Computed values

Task: estimate the r²SCANh result for ScAuPb (F-43m).
Answer: atomic volume 23.5 Å³ per atom

Q: What does r²SCAN+rVV10 give for CsTa3O6 (R-3)?
A: The atomic volume is 16.9 Å³ per atom.

Task: estimate the r2SCAN meta-GGA result for Mg2TaN3 (Fddd).
Answer: atomic volume 10.4 Å³ per atom

Task: estimate the r2SCAN meta-GGA result for CaHfN2 (P4/nmm).
Answer: atomic volume 15.7 Å³ per atom

Task: estimate the r2SCAN meta-GGA result for LaYV2O6 (P21/m).
Answer: atomic volume 11.7 Å³ per atom

Q: What does r²SCAN+rVV10 give for Ba3SnSe3S (R3m)?
A: The atomic volume is 33.9 Å³ per atom.

Q: What does r2SCAN meta-GGA give for Cu17Au5Tl2 (I4/mmm)?
A: The atomic volume is 14.5 Å³ per atom.

Q: What does r2SCAN meta-GGA give for MnTi7O16 (P21/m)?
A: The atomic volume is 11.2 Å³ per atom.

Q: What does r2SCAN meta-GGA give for Fe10Ga3Sb4 (P63/m)?
A: The atomic volume is 15.4 Å³ per atom.

Task: estimate the DFT (PBEsol) result for Bi4Ti3O12 (P-1).
Answer: atomic volume 12.8 Å³ per atom
Experiment gives Bi4Ti3O12 (Fmmm) a volume of 12.97 Å³/atom (diffraction).

Task: estimate the r2SCAN meta-GGA result for Li7BiSe2 (I4/mmm).
Answer: atomic volume 18.4 Å³ per atom

Q: What does r2SCAN meta-GGA give for Zr6Ge2Si9P (Cmcm)?
A: The atomic volume is 17.1 Å³ per atom.